formula, space group, system, observed, functional, remark, result
Ti5Nb2N7, C2/m, -, -, DFT (r2SCAN), doubtful: it includes the strain energy of another functional's geometry, formation energy -1.72 eV per atom
tetragonal Ag3Sn, No. 139, -, -, DFT (r2SCAN), without LO-TO splitting, highest zone-center phonon frequency 139 cm⁻¹
trigonal ScCuTe2, No. 156, "ε_[11-20] = +1%, uniaxial", -, DFT (PBE), -, mean transverse strain -0.319 %
TaVC2, P3m1, on the lattice of TaSiC2, -, DFT (PBEsol), -, "resistivity times mean free path, ρλ (in the basal plane) 13.18 10⁻¹⁶ Ω m²; resistivity times mean free path, ρλ (along c) 5.011 10⁻¹⁶ Ω m²"
cubic CoNi3Si8, No. 221, shear strain of +4.5% between the [001] and [110] directions, -, SevenNet-0 (machine-learned potential), -, energy relative to the unstrained cell 2.520 meV/atom; shear stress 1.406 GPa
beta-TaNO, P21/c, -, -, DFT (PBE), -, hole mass (harmonic mean over directions) 1.209 m_e
rock salt barium oxide, No. 225, -, "smallest direct gap = 3.98 eV (NaCl type, single crystal, 2 K, direct gap at X point)", HSE06@PBE, -, calculated smallest direct gap 3.516 eV
L21 MnFe2Al, -, -, saturation moment per atom = 0.395 μB (L2_1), DFT (PBEsol), not the ground state, net magnetic moment 0.51 μB per atom
θ-alumina, No. 12, -, band gap = 7.4 eV (θ), HSEsol, -, calculated band gap 6.20 eV
trigonal ordered AlAs0.5Sb0.5, No. 156, under biaxial strain of -3% in the (0001) plane, -, PET-OMat-S (machine-learned potential), without LO-TO splitting, highest zone-center phonon frequency 355 cm⁻¹
cubic perovskite lead metastannate, -, -, -, DFT (r2SCAN), -, formation energy -1.58 eV per atom
hexagonal tungsten disulfide (WS2), No. 194, "ε_[11-20] = +2%, uniaxial", unstrained WS2 (P63/mmc): volume = 17.68 Å³/atom (diffraction), GFN1-xTB (tight binding), -, volume 17.3 Å³ per atom
rhombohedral ordered InGa0.5Al0.5O3, No. 146, "[0001] axis strained by +2%, remaining dimensions unchanged", -, GW (G0W0 from PBEsol), -, calculated smallest direct gap 3.703 eV
hexagonal V3Fe3Sn2, No. 187, "ε_[0001] = +1.5%, uniaxial", -, DFT (PBE), -, mean transverse strain -0.421 %
orthorhombic ordered CsCl0.25Br0.75, No. 65, under biaxial strain of -1.5% in the (001) plane, -, PBE+D4, doubtful, hole mass (harmonic mean over directions) 1.568 m_e
RbLuAsI, R3m, -, -, DFT (PBEsol), -, static dielectric constant 11.7
trigonal Hf4Ru2BN, No. 164, -, -, DFT (PBE), -, volume 15.4 Å³ per atom
orthorhombic magnesium fluoride (MgF2), No. 74, starting from the C2/m structure, -, revPBE+D3(BJ), -, energy relative to the Pa-3 structure 183.3 meV/atom
monoclinic GeSi5C5Sn, No. 6, "+2% biaxial strain in (001), no Poisson relaxation", -, DFT (PBEsol), -, mean distance to the nearest neighbour 1.974 Å; shortest distance from Ge to its first shell of neighbours 2.230 Å; longest distance from Ge to its first shell of neighbours 2.488 Å
monoclinic CsRbLi4Cl6, No. 12, under biaxial strain of +0.5% in the (001) plane, -, SevenNet-l3i5 (machine-learned potential), -, "energy relative to the unstrained cell 0.170 meV/atom; mean in-plane stress, positive in tension 0.220 GPa"
CdHgSe2, P-4m2, -1.5% biaxial strain in the (001) plane, -, DFT (PBE), -, volume 30.0 Å³ per atom
rhombohedral ordered Li0.5Na0.5Cl0.5Br0.5, No. 160, under biaxial strain of +3% in the (0001) plane, -, DFT (PBE), -, static dielectric constant 23.6
monoclinic Ni3In3Sn2, No. 6, -, -, DFT (r2SCAN), -, mean distance from the In site to its first shell of neighbours 3.158 Å
orthorhombic EuBi2Nb2O9, No. 36, -, -, PBE+U, -, formation energy -2.68 eV per atom
AgS, F-43m, -, -, DFT (PBEsol), -, elastic constant C44 8.67 GPa; Poisson's ratio (Hill average) 0.468; longitudinal speed of sound in a polycrystal 3.845 km/s; transverse speed of sound in a polycrystal 0.940 km/s; elastic Debye temperature 114.5 K
tetragonal ordered Sn0.25Si0.25Ge0.5, No. 122, under biaxial strain of -1% in the (001) plane, -, DFT (PBE), -, calculated smallest direct gap 0.149 eV
orthorhombic KLaRu2O6, No. 38, under biaxial strain of +2.4% in the (001) plane, -, MACE-MPA-0 (machine-learned potential), without LO-TO splitting, highest zone-center phonon frequency 522 cm⁻¹
rhombohedral PtTe, No. 166, "-3.6% biaxial strain in (10-10), no Poisson relaxation", -, optB88-vdW, -, "density of states within about 0.2 eV of the Fermi level 0.513 states/eV per atom; mean Fermi velocity 7.827 10⁵ m/s; energy relative to the unstrained cell 29.82 meV/atom; mean in-plane stress, positive in tension -6.078 GPa"
hexagonal Ag3Bi, No. 187, -, -, DFT (PBEsol), -, density of states within about 0.2 eV of the Fermi level 0.361 states/eV per atom; mean Fermi velocity 9.168 10⁵ m/s; energy relative to the Pm-3m structure 125.9 meV/atom
cubic NiFe2, No. 225, -, -, DFT (PBEsol), -, elastic constant C44 -10.20 GPa
cubic SrTiO3, Pm-3m, at 4.5 GPa, "SrTiO3 (Pm-3m): electron mass = 1.5 mₑ (a cyclotron mass, at a low temperature, by quantum oscillations, on electron-doped single crystals)", PW91, -, mean electron effective mass 0.53 electron masses
hexagonal boron nitride (BN), No. 187, "ε_[11-20] = +3%, uniaxial", -, rev-vdW-DF2, -, "energy relative to the unstrained cell 19.71 meV/atom; uniaxial stress, positive in tension 23.58 GPa"